Simulation summary

lithium metavanadate (Cm) by PET-MAD-S 1.6 (machine-learned potential) → volume 15.1 Å³ per atom
chalcopyrite silver aluminium sulfide by r2SCAN+D3(BJ) → volume 20.9 Å³ per atom; vs expt.: volume = 20.80 Å³/atom (diffraction)
Y3CuGa2Al3 (P-62m) by PET-OMAD-S (machine-learned potential) → volume 19.3 Å³ per atom
bismuth tantalate (I4_1/a) by r2SCAN → volume 13.4 Å³ per atom; vs expt.: BiTaO4 (Pnna): volume = 13.72 Å³/atom (diffraction)
AuPd (P-6m2) by HSE12 → volume 16.3 Å³ per atom
TiZn (P4/nmm) by rMS-RPBEl → volume 15.6 Å³ per atom
Ca3PIBr2 (P4/mmm) by PBEsol → volume 29.4 Å³ per atom
B7N6Sb (R3m) by mBEEF → volume 7.6 Å³ per atom
Sr2GaO3H (I4mm) by LDA → volume 13.2 Å³ per atom
double perovskite Ba2CdWO6 (Fm-3m) by r2SCAN+rVV10+SOC → volume 14.4 Å³ per atom
LaCo2B2 (I4/mmm) by MACE-MPA-0 (machine-learned potential) → volume 13.1 Å³ per atom
ScTiW (Imma) by PBEsol → volume 18.3 Å³ per atom